1. calcite-type ScBO$_3$: DFT-PBEsol volume 10.0 Å3/atom; vs experiment: volume = 9.93 Å³/atom (diffraction)
2. rock-salt TiC [Fm-3m]: PET-OMat-S (machine-learned potential) volume 10.2 Å3/atom; vs experiment: volume = 10.13 Å³/atom (diffraction)
3. wurtzite GaN [P6$_3$mc], under 3 GPa pressure: DFT-r2SCAN volume 11.3 Å3/atom; vs experiment: GaN (P63mc) at ambient pressure: volume = 11.52 Å³/atom (diffraction)
4. rock-salt NaCl [Fm-3m], -1.5% equibiaxial strain in (001): DFT-PBEsol volume 21.3 Å3/atom; vs experiment: unstrained NaCl (Fm-3m): volume = 22.19 Å³/atom (diffraction)
5. tetragonal YC2 [I4/mmm], -1% uniaxial strain along [001]: DFT-PBEsol volume 13.4 Å3/atom; vs experiment: unstrained YC2 (I4/mmm): volume = 13.95 Å³/atom (diffraction)
6. rhombohedral Al$_4$C$_3$, +2.25% strain applied along the [0001] axis: DFT-PBEsol volume 11.7 Å3/atom; vs experiment: unstrained Al4C3 (R-3m): volume = 11.42 Å³/atom (diffraction)
7. zinc-blende ZnS [F-43m], +2.4% biaxial strain in the (001) plane: Stillinger-Weber (force field) volume 20.1 Å3/atom; vs experiment: unstrained ZnS (F-43m): volume = 19.09 Å³/atom (diffraction)
8. zinc-blende ZnSe [F-43m], +1% uniaxial strain along [111]: Stillinger-Weber (force field) volume 22.9 Å3/atom; vs experiment: unstrained ZnSe (F-43m): volume = 22.76 Å³/atom (diffraction)